Calculated properties

Within r²SCAN+rVV10, actinium oxyiodide (No. 129) is found to have a volume of 28 Å³ per atom.

Within r2SCAN, tantalum(V) oxide (No. 139) is found to have a volume of 14 Å³ per atom. Experimentally, Ta2O5 (Pmmm) has a volume of 12.73 Å³/atom (diffraction).

BiCs<sub>2</sub>Br<sub>6</sub> (No. 225) was studied in r²SCAN+rVV10, where its volume equals 36 Å³ per atom.

KHCl<sub>2</sub> (No. 58) was studied in r2SCAN, where its volume equals 28 Å³ per atom.

sinoite (disilicon dinitride oxide) was studied in r2SCAN, where its volume equals 12 Å³ per atom. When it is measured, the volume is 11.81 Å³/atom (diffraction).

Within r2SCAN, alpha-tribasic sodium phosphate is found to have a volume of 13 Å³ per atom.

Re<sub>2</sub>Sb<sub>4</sub>O<sub>13</sub> (No. 2) was studied in r²SCAN+rVV10, where its volume equals 16 Å³ per atom. In experiments on Re2Sb4O13 (P-1), the volume is 15.76 Å³/atom (295 K, diffraction).

Within r2SCAN, silver monofluoride (No. 194) is found to have a volume of 14 Å³ per atom. Experimentally, AgF (Fm-3m) has a volume of 14.89 Å³/atom (diffraction).

Within r2SCAN, Na<sub>3</sub>Dy<sub>2</sub>B<sub>3</sub>O<sub>9</sub> (No. 38) is found to have a volume of 11 Å³ per atom.

LiSbO<sub>2</sub> (No. 15) was studied in r²SCAN+rVV10, where its volume equals 15 Å³ per atom.

1T-ZrSe2 (P-3m1) was studied in r²SCAN+D4, where its volume equals 26 Å³ per atom.

Within r2SCAN, sodium hydroxide (No. 57) is found to have a volume of 9 Å³ per atom. As measured, NaOH (P21/m) has a volume of 10.98 Å³/atom (diffraction).